Y<sub>6</sub>AsPTe<sub>4</sub> (space group P2/m), superlattice, 1/1 stacking by r2SCAN meta-GGA => average bond length from P to its 6 closest atoms 2.806 Å, average bond length from As to its 6 closest atoms 2.876 Å
ZrSnS2Se2 (space group Cm) by rVV10 => ΔH<sub>f</sub> -0.9 eV per atom
Cd<sub>2</sub>SeS (space group P3m1), superlattice, 2/2 stacking by Stillinger-Weber (force field) => Hill shear modulus 35.93 GPa, aggregate Young's modulus Y (VRH) 89.12 GPa, Hill-averaged Poisson ratio 0.240, isotropic aggregate V<sub>P</sub> 4.447 km s⁻¹, polycrystalline transverse sound velocity 2.600 km s⁻¹, θ<sub>D</sub> from the mean sound velocity 288.9 K
TiZrO<sub>4</sub> (space group P2<sub>1</sub>/m), superlattice, 4/4 stacking by DD-r2SCANH => calculated band gap E<sub>g</sub> 4.7 eV; vs measured: TiZrO4 (alloy, Pbcn): band gap 3.65 eV (diffuse reflectance at room temperature)